{"formula": "BiSb3As4Te4", "sg": "Cm", "xc": "rev-vdW-DF2", "volume [Å³ per atom]": 30.7}
{"formula": "Hf3Ti3CN2", "sg": "P31m", "xc": "PET-OMat-S (machine-learned potential)", "volume [Å³ per atom]": 14.4}
{"formula": "Ba1 Bi2 Ge1", "sg": "Cmcm", "xc": "LDA", "volume [Å³ per atom]": 30.6}
{"formula": "Pt1 S8 W2 Zr1", "sg": "P3m1", "xc": "rev-vdW-DF2", "volume [Å³ per atom]": 19.2}
{"formula": "Ba1 Si1 Zn2", "sg": "Cmcm", "xc": "HSEsol", "volume [Å³ per atom]": 22.4}
{"formula": "HgMnSeTe", "sg": "P3m1", "xc": "SevenNet-0 (machine-learned potential)", "volume [Å³ per atom]": 31.1}
{"formula": "Ag2 Al3", "sg": "P3̄m1", "xc": "r2SCAN", "volume [Å³ per atom]": 17.6}
{"formula": "ZrCrRh2", "sg": "Pmmm", "xc": "PBEsol", "volume [Å³ per atom]": 15.2}
{"formula": "Bi2 Cr2 Ra1", "sg": "I4/mmm", "xc": "PBEsol", "volume [Å³ per atom]": 28.1}
{"formula": "As1 Mn1 Mo1", "sg": "P4̄3m", "case": "uniaxial [110] strain of -0.75%", "xc": "HSE06", "volume [Å³ per atom]": 14.9}
{"formula": "ordered Sc₂Te₀.₇₅Se₂.₂₅", "sg": "C2", "case": "under biaxial strain of +3% in the (010) plane", "xc": "r2SCAN", "volume [Å³ per atom]": 26.9}
{"formula": "Co1 O3 Zr1", "sg": "R3̄", "xc": "PBEsol", "volume [Å³ per atom]": 11.2}
{"formula": "hafnium oxide (HfO₂)", "sg": "P3₁21", "xc": "PBEsol", "volume [Å³ per atom]": 24.2, "experiment": "HfO2 (P21/c): volume 11.53 Å³/atom (diffraction)"}
{"formula": "monoclinic Nb₁₂WO₃₃", "case": "under biaxial strain of -0.5% in the (100) plane", "xc": "SevenNet-0 (machine-learned potential)", "volume [Å³ per atom]": 14.5}
{"formula": "Rb2InBiCl6", "sg": "R3", "xc": "PBEsol", "volume [Å³ per atom]": 34.2}
{"formula": "Na3 Te4 V1", "sg": "R3m", "case": "pressure: 1.5 GPa", "xc": "r2SCAN", "volume [Å³ per atom]": 28.9}
{"formula": "Cr", "sg": "Im-3m", "case": "+1% biaxial strain in the (001) plane", "xc": "PET-MAD-S 1.6 (machine-learned potential)", "volume [Å³ per atom]": 11.7, "experiment": "unstrained Cr (Im-3m): volume 11.99 Å³/atom (diffraction)"}
{"formula": "Al1 Au2 Ga1 Y1", "sg": "P4/nmm", "case": "under biaxial strain of -0.8% in the (001) plane", "xc": "PBEsol", "volume [Å³ per atom]": 19.2}
{"formula": "Al5 Co2 Ta1", "sg": "I4/mmm", "case": "pressure: 1.5 GPa", "xc": "PBEsol", "volume [Å³ per atom]": 13.3}
{"formula": "Ag1 F2 H1", "sg": "R3̄m", "xc": "LDA", "volume [Å³ per atom]": 13.3}
{"formula": "Sc1 Se3 Si1", "sg": "R3̄", "xc": "r2SCAN+D3(BJ)", "volume [Å³ per atom]": 24.2}
{"formula": "NaAlSiO4", "sg": "I-4", "xc": "r2SCAN", "volume [Å³ per atom]": 13.3, "experiment": "NaAlSiO4 (P32): volume 13.44 Å³/atom (300 K, diffraction)"}
{"formula": "xenon (Xe)", "sg": "Fm3̄m", "case": "pressure: 4 GPa", "xc": "rVV10", "volume [Å³ per atom]": 41.3}
{"formula": "Y3AlO6", "sg": "Cmc21", "case": "at 9 GPa", "xc": "PET-MAD-S 1.6 (machine-learned potential)", "volume [Å³ per atom]": 12.4}
{"formula": "Cu1 Pt2 Sc1", "sg": "P4/mmm", "xc": "WC", "volume [Å³ per atom]": 14.9}
{"formula": "In3Ga4P3Sb4", "sg": "R3m", "case": "+2.25% uniaxial strain along [0001]", "xc": "PBEsol", "volume [Å³ per atom]": 27.6}
{"formula": "high-pressure cubic palladium(II) fluoride", "xc": "PBEsol", "volume [Å³ per atom]": 12.2, "experiment": "PdF2 (P42/mnm): volume 13.87 Å³/atom (diffraction)"}
{"formula": "tetragonal Ca₃Mn₂O₇", "xc": "r2SCAN", "remark": "not the ground state", "volume [Å³ per atom]": 11.0, "experiment": "Ca3Mn2O7 (Cmcm): volume 11.21 Å³/atom (diffraction)"}
{"formula": "Pt1 Ru1 Ti4", "sg": "P4/mmm", "xc": "optPBE-vdW", "volume [Å³ per atom]": 15.7}
{"formula": "Al1 Mo12 Ti1", "sg": "P2/m", "case": "pressure: 6 GPa", "xc": "PET-OMAD-S (machine-learned potential)", "volume [Å³ per atom]": 14.9}
{"formula": "V2InC", "sg": "P63/mmc", "xc": "PBEsol", "volume [Å³ per atom]": 13.0}
{"formula": "strontium zirconate (SrZrO₃)", "sg": "Cmcm", "xc": "HSE06", "volume [Å³ per atom]": 13.9, "experiment": "SrZrO3 (Pnma): volume 13.79 Å³/atom (diffraction)"}